Calculated properties

Calculations on Mg1 O3 Zn2 (Immm) with DFT-HSE06 yield a calculated smallest direct band-gap energy E_g,dir of 4.31 eV and a calculated band gap in the presence of spin-orbit coupling of 3.55 eV. In experiments on Mg1 O3 Zn2 (alloy, P63mc), the band gap is 3.99 eV (film, optical transmission).

With DFT-HSE06, we obtain for C14H12InN5O8 (Aea2) a calculated smallest direct band-gap energy E_g,dir of 4.33 eV and a calculated band gap in the presence of spin-orbit coupling of 4.29 eV.

With DFT-HSE06, we obtain for Ca1 Ge1 Se2 (Pmc21) a calculated smallest direct band-gap energy E_g,dir of 0.98 eV and a calculated band gap in the presence of spin-orbit coupling of 0.91 eV.

With DFT-HSE06, we obtain for As2 Ca2 Ge1 (Cmc21) a calculated smallest direct band-gap energy E_g,dir of 0.91 eV and a calculated band gap in the presence of spin-orbit coupling of 0.52 eV.

With DFT-HSE06, we obtain for hexagonal Bi2Ge2Te5 a calculated smallest direct band-gap energy E_g,dir of 1.04 eV, a calculated band gap in the presence of spin-orbit coupling of 0.12 eV and a calculated smallest same-k valence-to-conduction gap with SOC of 0.12 eV.

With r2SCAN+rVV10, we obtain for ZrSn2Br8 (C2/m) a calculated smallest direct band-gap energy E_g,dir of 2.43 eV and a calculated band gap in the presence of spin-orbit coupling of 2.23 eV.

With DFT-HSE06, we obtain for F2 Ge1 (P212121) a calculated smallest direct band-gap energy E_g,dir of 5.56 eV and a calculated band gap in the presence of spin-orbit coupling of 5.15 eV.

With DFT-HSE06, we obtain for alpha-HgS a calculated smallest direct band-gap energy E_g,dir of 2.26 eV, a calculated band gap in the presence of spin-orbit coupling of 2.20 eV and a calculated smallest same-k valence-to-conduction gap with SOC of 2.27 eV. In the lab, HgS (P3221) shows a band gap of 2.1 eV (red HgS) and a band gap of 2.1 eV (cinnabar (alpha), direct).